Simulation summary

We ran GLLB-SC on an isolated sheet of ordered GeS0.5Se0.5 [Pmc2_1, orthorhombic] (4 layers) and found that its m_h* (harmonic average over directions) is 0.470 m_e. We ran DFT-LDA on Si2GeC [P-4m2] (remark: doubtful: the cell and its end members may not have kept one structure) and found that its alloy formation enthalpy from the F-43m parent compounds SiGe and SiC is 419.2 meV per atom. We ran GGA-PBE on WMoGeSi3 [Amm2] and found that its bulk modulus K is 200 GPa. When P substituting for B (site 3 of 3) in hP12-WB2 [P63/mmc] (1 in 32) is calculated with r2SCAN meta-GGA, the ΔE_sub is 4.7 eV. We ran r2SCAN meta-GGA on a neutral As-on-P antisite in Al3PAs2 [Imm2] (30-atom cell) and found that its mean outward relaxation of the nearest neighbours around the defect is 0.061 Å and its maximum host-atom displacement is 0.063 Å. We ran GGA-PBEsol on an InGa2AsSb2(11-20) slab [P3m1, trigonal] (6.5 Å film) and found that its surface energy is 0.6 J m⁻². When a sheet of AuBr [P42/ncm] (2 layers) is calculated with SCAN, the E_vac − E_VBM is 5.4 eV. We ran GGA-PBEsol on a Pt3Au2Cu(1 0 0) slab [C2/m, monoclinic] (4.2 Å film) and found that its computed band gap E_g is 0.0 eV. When GeIn2Te4 [R-3m, rhombohedral] is calculated with DFT-LDA, the bulk modulus K is 37 GPa. We ran PBE+D4 on an ordered InP0.5Sb0.5(11-20) slab [R-3m, rhombohedral] (8.0 Å film) (remark: doubtful: it includes the strain energy of another functional's geometry) and found that its surface energy is 0.7 J m⁻². We ran GGA-PBEsol on a GaBSb2(11-20) slab [R3m, rhombohedral] (4.0 Å film) and found that its E_vac − E_VBM is 5.1 eV. We ran GGA-PBEsol on cotunnite-type CaH2 and found that its volume is 11 Å³ per atom. In experiments on CaH2 (Pnma), the volume is 12.25 Å³/atom (150 K, diffraction). We ran vdW-DF-cx on oxygen on the nitrogen site in a sheet of Y2BNBr2 (1 in 4) and found that its electronic density of states near the Fermi level (within about 0.4 eV) is 0.262 states/eV per atom. We ran r2SCAN+D4 on neutral indium on the gallium site in In2GaAlN4 [Pm, monoclinic] (32-atom cell, from the pure elements) (remark: doubtful: it includes the strain energy of another functional's geometry) and found that its ΔE_f is 1.0 eV. We ran HSE06 hybrid DFT on a neutral Cl-on-Sn antisite in a sheet of CdSnCl6 (32-atom cell) and found that its E_vac − E_VBM is 8.2 eV. When YCoO3 [R-3c, rhombohedral] is calculated with GGA-PBE (remark: doubtful: the gap is so narrow that the bands may be inverted), the m_h* (harmonic average over directions) is 2.693 m_e.